Simulation summary

| Crystal | Space group | Case | Functional | Remark | Result | lab value |
|---|---|---|---|---|---|---|
| HfZrS4 | - | isolated sheet | PBEsol | - | a-axis lattice constant 3.613 Å; unit cell dimension b 6.254 Å; thickness between the outermost atoms 2.900 Å | - |
| Bi2InSbTe3Se3 | Cm, #8 | - | PBE+D3(BJ) | - | formation energy referenced to the Cm phases of Bi2InSbTe6 and Bi2InSbSe6 9.778 meV/atom | - |
| Al2InGaO6 | R3, #146 | - | RPBE | - | calculated band-gap energy 3.47 eV | - |
| Ni3Al5 | C2/m, #12 | substitutional cadmium on the aluminum site (next to 7 Al and 5 Ni), sublattice concentration 1/20 | PBEsol | - | a-axis lattice constant 9.350 Å; unit cell dimension b 5.449 Å; c 4.418 Å; mean distance between the dopant and its 12 nearest neighbours 2.714 Å; volumetric strain based on volume per atom 1.344 % | - |
| NiAl3 | R-3m, #166 | - | PBEsol | - | volume 14.2 A^3/atom | - |
| PbTiO3 | Cmm2, #35 | substitutional nitrogen on the oxygen site (2-fold site), -2.4% (110) epitaxial strain, dopant fraction 1/24 | HSE06 | - | calculated energy separation between the highest filled and lowest empty states 1.349 eV; net μ_spin per cell 1 μB; maximum site-projected spin moment 0.589 μB | - |
| Co2MnWP2 | Pmn2_1, #31 | - | r2SCAN | - | total magnetic moment per atom 0.75 μB/atom | - |
| CsRb | P4/mmm | neutral Cs vacancy, 32-atom cell | LDA | - | average DOS within approximately ±0.4 eV of the Fermi level 0.958 states/eV per atom | - |
| MgCdZn2O4 | Cm, #8 | - | PBE+D3(BJ) | doubtful: it includes the strain energy of another functional's geometry | enthalpy of formation -1.64 eV per atom | - |
| TaW2N3 | P-6m2, #187 | neutral hydrogen interstitial, supercell of 24 atoms | TPSS | - | average DOS within approximately ±0.4 eV of the Fermi level 0.459 states/eV per atom | - |
| Sb2SSeTe | R3m, #160 | isolated sheet, 3 monolayers | r2SCAN+D4 | - | calculated minimum direct band gap 0.529 eV | - |
| rutile NiF2(001) | P4_2/mnm, #136 | 4.6 Å thick layer | PBEsol | doubtful | E_vac − EF 5.44 eV | - |
| HfTiGe2O8 | I-4m2 | Al substituting for Ge (site 1 of 2), 1 in 4 | SCAN | - | net μ_spin per cell 1 μB; maximum site-projected spin moment 0.152 μB | - |
| AuCuSb2 | P-3m1 | - | PBEsol | - | a-axis lattice constant 4.289 Å; c 5.243 Å; mass density 10.02 g/cm^3; mean nearest-neighbor separation 2.684 Å; shortest interatomic distance 2.621 Å | - |
| MgZn2O3 | Cmc2_1, #36 | - | HSE06 | - | calculated minimum direct band gap 3.174 eV | MgZn2O3 (alloy, P63mc): band gap = 3.99 eV (film, optical transmission) |
| Ru2Sb2TeS(100) | P2_1, #4 | 11.9 Å thick layer | PBE | - | calculated band-gap energy 0.00 eV | - |
| Ta3CN2 | Amm2 | (010) surface, 9.2 Å film | PBE | - | surface energy γ 3.06 J/m2 | - |
| HfTaN2(11-20) | P-6m2, #187 | 7.5 Å thick layer | r2SCAN | - | surface energy γ 2.53 J/m2 | - |
| CsKAgBiI6 | F-43m, #216 | - | HSE06@PBE | - | calculated band-gap energy 1.30 eV | - |
| rutile GeO2 | P42/mnm | (101) surface, 9.7 Å film | r2SCAN | doubtful: it includes the strain energy of another functional's geometry | surface energy γ 1.87 J/m2 | - |
| ZnHgTe2(11-20) | R3m, #160 | 11.3 Å thick layer | PBEsol+D3(BJ) | - | ionization energy 5.07 eV | - |
| SnSiC2 | P3m1, #156 | neutral tin vacancy (site 2 of 3), supercell of 36 atoms | PBEsol+D3(BJ) | doubtful: the moment doesn't fit the electron count, so bands are partly filled on this k-mesh | net μ_spin per cell 0.946 μB; maximum site-projected spin moment 0.665 μB | - |
| ZrTi2N3(100) | C2/m, #12 | 13.0 Å thick layer | r2SCAN | - | average DOS within approximately ±0.2 eV of the Fermi level 0.378 states/eV per atom | - |
| GeSiO4 | Pmn2_1, #31 | - | PBE+D3 | doubtful: it includes the strain energy of another functional's geometry | enthalpy of formation -2.16 eV per atom | - |
| Bi3InS3Se3 | Cm, #8 | substitutional iodine on the selenium site (next to 6 Bi), sublattice concentration 1/9 | LDA | - | calculated width of the largest electronic gap close to EF 0.316 eV; calculated energy separation between the highest filled and lowest empty states 0.000 eV | - |
| TiNbC2(10-10) | R-3m, #166 | 5.4 Å thick layer | PBEsol | - | mean nearest-neighbor separation 2.010 Å; slab thickness d between the centres of the outermost atoms 4.174 Å; shortest interatomic distance 1.994 Å | - |
| Heusler TiFe2Sn | Fm-3m | (110) surface, 4.2 Å film | LDA | - | total magnetic moment per atom 0.38 μB/atom | - |
| K8SnPbI12 | P2/m, #10 | - | PET-OMat-S+D3(BJ) (machine-learned potential) | - | B0 13 GPa | - |
| beta-Si3N4(0001) | - | 7.2 Å thick layer | PBEsol+D3(BJ) | - | ionization energy 5.66 eV | - |
| Cd2SSe | P3m1 | (11-20) surface, 8.4 Å film | PBE | - | electron affinity χ 4.17 eV | - |
| AuCu3Sn4 | P-3m1 | Mn substituting for Cu (next to 1 Au, 1 Cu and 6 Sn), 1 in 12 | PBEsol | - | average DOS within approximately ±0.4 eV of the Fermi level 0.363 states/eV per atom; spin polarization near EF -11.43 %; net μ_spin per cell 2.978 μB; maximum site-projected spin moment 2.750 μB | - |
| SiPBr | Ima2 | - | LDA | - | calculated width of the largest electronic gap close to EF 0.832 eV; calculated energy separation between the highest filled and lowest empty states 0.832 eV | - |